Calculated properties

crystal; symmetry; case; functional; remark; result; experiment
TaNb₇C₄N₄; No. 5; (001) in-plane biaxial strain of +1.6%; MACE-MPA-0 (machine-learned potential); -; V/N 11.4 Å3/atom; -
FeRu; P4/mmm; +1% uniaxial strain along [100], other dimensions held; SevenNet-l3i5 (machine-learned potential); without LO-TO splitting; ω_max(Γ) 291 cm-1; -
MgZn₂O₃; No. 9; -1.5% [001] uniaxial strain; MACE-MPA-0 (machine-learned potential); -; V/N 12.2 Å3/atom; -
MoZrS₄; -; 2D form, constrained to the MoReS₄ lattice; PBEsol; -; WF 5.93 eV; -
SiC; I-4m2; +2% biaxial strain in the (001) plane, other dimensions held; Tersoff (force field); -; "strain energy 10.71 meV per atom; average in-plane normal stress (+ tensile, − compressive) 7.719 GPa"; -
GaAl₃O₆; No. 8; under uniaxial strain of +2% in the [100] direction, other dimensions fixed; WC; -; electron effective mass m* 0.33 m_0; -
Bi2SbS3; P3m1; -; LDA; -; V/N 25.1 Å3/atom; -
siderite (FeCO3); R-3c; spins ferromagnetic; PBEsol; -; ΔHf -1.23 eV/atom; FeCO3 (R-3c): formation enthalpy -740.6 kJ/mol (298 K)
W₂S₃Se; -; 2D form, uniaxial strain of +1% parallel to the shortest primitive vector; PBE0@PBE; -; calculated energy band gap 3.05 eV; -
GeSb₂Se₂Te₂; No. 166; at a pressure of 2 GPa; PBE; -; V/N 26.9 Å3/atom; -
SiZrO₄; No. 119; -3.6% (001) biaxial strain, out-of-plane dimension fixed; GW (G₀W₀@PBE); -; calculated energy band gap 5.30 eV; unstrained SiZrO4 (body-centred tetragonal, I41/amd): band gap 6.5 eV (approximate)
Zr₆VTe₂; No. 189; -; RPBE; -; ΔHf -0.41 eV/atom; -
Nb2TiVO8; Cm; -0.75% uniaxial strain along [001]; LDA; -; "a 12.29 Å; unit-cell parameter b 3.858 Å; c 6.477 Å; calculated density 4.663 g/cm3; mean NN distance 1.878 Å; d_min(Ti–first shell) 1.755 Å"; -
Pt₄SiGe₃; No. 146; -; MACE-MPA-0 (machine-learned potential); -; lowest zone-center optical phonon frequency (negative if imaginary) 37.32 cm-1; -
MnTe; P63/mmc; -; AM05; -; V/N 21.6 Å3/atom; MnTe (Fm-3m): volume 26.73 Å³/atom (diffraction)
Pb₂HfTiO₆; No. 225; (001) in-plane biaxial strain of +2%; LDA; doubtful; electron effective mass m* 0.25 m_0; -